Simulation summary

double perovskite MgLa$_{2}$TiO$_{6}$, external pressure of 12 GPa by HSE06 -> computed E$_{g}$^dir 4.979 eV
HfNiTi$_{2}$Si$_{4}$ [P4/mmm, #123] by PBEsol -> V/N 14.1 A^3/atom
hexagonal Laves phase TiFe$_{2}$, (0001) in-plane biaxial strain of -4.5% by PBEsol -> magnetization M 0.29 μB per atom
HgZnSTe [P3m1, #156] by PBEsol -> lowest optical phonon frequency at Γ (imaginary shown as negative) 12.25 1/cm
AgNi$_{2}$Al [F-43m, #216], external pressure of 3 GPa by PBEsol -> V/N 12.5 A^3/atom
Sb$_{2}$S$_{3}$, nanosheet, biaxially strained in plane by -1% by HSE06 -> computed energy gap 1.15 eV
Co$_{3}$Pd$_{2}$ [C2/m, #12] by PBEsol -> DOS within ~0.2 eV of E$_{F}$ 0.949 states/eV per atom, spin polarisation near the Fermi level -71.39 %, maximum local spin moment 1.815 Bohr magnetons
Hg4Zn4S7Se [P3m1], -4.5% uniaxial strain along [0001], other dimensions held by Stillinger-Weber (force field) -> lowest optical phonon frequency at Γ (imaginary shown as negative) 26.51 1/cm
Nb4V2Ir6Zn [R-3m] by PBE -> a 5.231 Å, c-axis length 25.94 Å
NaLaFeTaO$_{6}$ [F-43m, #216] by PBE -> magnetization M 0.10 μB per atom
Cd$_{2}$SeTe [P3m1, #156] by GW (G0W0 from PBE) -> computed energy gap 0.89 eV
K2CuPCl6 [Fm-3m] by SevenNet-l3i5 (machine-learned potential) -> lowest optical phonon frequency at Γ (imaginary shown as negative) -105.8 1/cm
NaLaHfSnO$_{6}$ [I-4, #82] by r²SCAN (remark: doubtful) -> orientationally averaged effective hole mass (harmonic average) 1.758 m₀
Ge$_{3}$ZrO$_{8}$ [I-42m, #121] by MACE-MPA-0 (machine-learned potential) -> V/N 10.5 A^3/atom
B2 CoFe [Pm-3m, #221], (001) in-plane biaxial strain of -1.2% by PET-OMat-S (machine-learned potential) -> V/N 11.4 A^3/atom; vs experiment: unstrained CoFe (Pm-3m): volume 11.66 Å³/atom (diffraction)
Mn [Fm-3m, #225] by PBE -> DOS within ~0.2 eV of E$_{F}$ 1.381 states/eV per atom, average Fermi velocity 4.274 10⁵ m/s
rhombohedral LaAlO3 [R-3c], +2% biaxial strain in the (11-20) plane by PBEsol -> out-of-plane strain normal to (11-20) -1.351 %
In$_{5}$GaSb$_{6}$ [P-4m2, #115] by r²SCAN -> ΔH$_{f}$ -0.22 eV/atom
SnCdO$_{2}$, nanosheet by PBE (remark: doubtful) -> ionization potential 3.69 eV
NiCu$_{2}$Zn [P4/mmm, #123] by SevenNet-l3i5 (machine-learned potential) -> lowest optical phonon frequency at Γ (imaginary shown as negative) 157.8 1/cm
YGa$_{2}$ [P6/mmm, #191] by PBEsol -> K$_{0}$ 81 GPa
Zn2ScAl3O8 [R-3m] by MACE-MPA-0 (machine-learned potential) -> c$_{44}$ 73.61 GPa, VRH Poisson's ratio 0.293, polycrystalline longitudinal sound velocity 8.192 km s⁻¹, speed of sound (shear waves, polycrystal) 4.429 km s⁻¹, θ$_{D}$ from elastic constants 674.5 K
MoReS$_{4}$ [P-6m2, #187] by PBE+D3(BJ) -> V/N 17.0 A^3/atom
MnFe$_{2}$Pt [Pmm2, #25], ε_[010] = +3%, uniaxial by PBE -> a 2.958 Å, lattice parameter b 4.290 Å, c-axis length 8.519 Å, ρ$_{calc}$ 11.11 g/cc, mean NN distance 2.561 Å, smallest first-neighbour distance of iron 2.500 Å
Ag4Cu3In3 [Amm2], at 10 GPa by PBEsol -> V/N 15.5 A^3/atom
Sn$_{5}$SSe$_{9}$ [P3m1, #156] by PBE+D3(BJ) -> computed E$_{g}$^dir 0.756 eV
TiSnS$_{2}$Se$_{2}$ [P3m1, #156] by PBEsol -> computed energy gap 0.00 eV
Hf2ZrS6 [P-3m1], +4.5% shear strain between [11-20] and [1-100] by HSE06@PBE -> computed E$_{g}$^dir 2.383 eV
β-NaFeO2-type MgSiN$_{2}$, (001) in-plane biaxial strain of +0.8% by mBJ -> orientationally averaged effective hole mass (harmonic average) 1.661 m₀
GaVS$_{2}$Se$_{2}$ [P-4m2, #115], (001) in-plane biaxial strain of -3% by LDA -> magnetization M 0.16 μB per atom
Mn2OTe [P3m1] by PBE -> average Fermi velocity 2.953 10⁵ m/s, spin polarisation near the Fermi level -39.06 %, maximum local spin moment 3.788 Bohr magnetons
In$_{3}$GaPSb$_{2}$As [Pmm2, #25], ε_[001] = -2%, uniaxial by PBEsol -> computed energy gap 0.00 eV